B1 ZrC was studied in PBEsol, where its DOS near E<sub>F</sub> (about ±0.4 eV) equals 0.152 states/eV per atom, its polycrystalline shear modulus in the Voigt-Reuss-Hill approximation equals 171.4 GPa, its Young's modulus (Voigt–Reuss–Hill average) equals 414.2 GPa, its elastic stiffness coefficient c<sub>11</sub> equals 501.0 GPa, its elastic stiffness coefficient c<sub>12</sub> equals 104.7 GPa and its elastic stiffness coefficient c<sub>44</sub> equals 155.5 GPa. As measured, it has a shear modulus of 170 GPa (cubic, polycrystal, 293 K), a Young's modulus of 390 GPa (293 K), a C11 of 472 GPa (cubic, single crystal, 298 K), a C12 of 100 GPa (roughly, at room temperature, from phonon dispersion curves) and a C44 of 159.3 GPa (cubic, single crystal, 298 K).
Within PBEsol, Ag is found to have a DOS near E<sub>F</sub> (about ±0.4 eV) of 0.277 states/eV per atom, a polycrystalline shear modulus in the Voigt-Reuss-Hill approximation of 35.59 GPa, a Young's modulus (Voigt–Reuss–Hill average) of 97.10 GPa, an elastic stiffness coefficient c<sub>11</sub> of 144.6 GPa, an elastic stiffness coefficient c<sub>12</sub> of 106.6 GPa and an elastic stiffness coefficient c<sub>44</sub> of 54.09 GPa. In experiments on Ag (Fm-3m), the shear modulus is 30.3 GPa (293 K, isotropic aggregate), the Young's modulus is 76 GPa (fcc, annealed), the C11 is 124 GPa (single crystal, 300 K), the C12 is 89.7 GPa (single crystal, 293 K, isothermal) and the C44 is 46.4 GPa (single crystal, 300 K, ultrasonic pulse-echo).
Cd<sub>3</sub>Pb (space group Pm-3m, no. 221) was studied in PBEsol (remark: doubtful), where its DOS near E<sub>F</sub> (about ±0.4 eV) equals 0.403 states/eV per atom.
RhAl (space group R-3m, no. 166) was studied in PBEsol (remark: doubtful), where its DOS near E<sub>F</sub> (about ±0.4 eV) equals 0.286 states/eV per atom.
rock-salt ZrN (space group Fm-3m) was studied in PBE, where its DOS near E<sub>F</sub> (about ±0.4 eV) equals 0.323 states/eV per atom.
TaNbN<sub>2</sub> (space group P-6m2, no. 187) ((1,1) superlattice) was studied in revPBE, where its DOS near E<sub>F</sub> (about ±0.4 eV) equals 0.092 states/eV per atom.
W was studied in LDA, where its DOS near E<sub>F</sub> (about ±0.4 eV) equals 0.501 states/eV per atom.
Within PBE, InSn<sub>3</sub> (space group I4/mmm, no. 139) (remark: doubtful: the k-mesh, or the interpolation on it, may be too coarse) is found to have a DOS near E<sub>F</sub> (about ±0.4 eV) of 0.479 states/eV per atom.
Lu<sub>3</sub>TiH<sub>8</sub> (space group Pm-3m, no. 221) was studied in PBEsol, where its DOS near E<sub>F</sub> (about ±0.4 eV) equals 0.222 states/eV per atom, its polycrystalline shear modulus in the Voigt-Reuss-Hill approximation equals 68.28 GPa, its Young's modulus (Voigt–Reuss–Hill average) equals 169.1 GPa, its frequency of the highest optical mode at Γ in the computed cell equals 1256 cm^-1, its Poisson's ratio ν<sub>H</sub> in the Hill approximation equals 0.239 and its longitudinal wave velocity of the polycrystalline aggregate equals 4.796 km s⁻¹.
MgTiB<sub>4</sub> (space group Pmmm, no. 47) was studied in PBEsol, where its DOS near E<sub>F</sub> (about ±0.4 eV) equals 0.266 states/eV per atom, its polycrystalline shear modulus in the Voigt-Reuss-Hill approximation equals 191.9 GPa, its Young's modulus (Voigt–Reuss–Hill average) equals 437.9 GPa, its frequency of the highest optical mode at Γ in the computed cell equals 879.3 cm^-1, its enthalpy of mixing ΔH<sub>mix</sub> from the P6/mmm end members MgB<sub>2</sub> and TiB<sub>2</sub> equals 67.00 meV/atom and its Poisson's ratio ν<sub>H</sub> in the Hill approximation equals 0.141.
CdAg (space group Pm-3m, no. 221) was studied in PBE, where its DOS near E<sub>F</sub> (about ±0.4 eV) equals 0.258 states/eV per atom.
La<sub>3</sub>Zn<sub>2</sub>Ag (space group P-3m1, no. 164) was studied in PBE, where its DOS near E<sub>F</sub> (about ±0.4 eV) equals 1.013 states/eV per atom.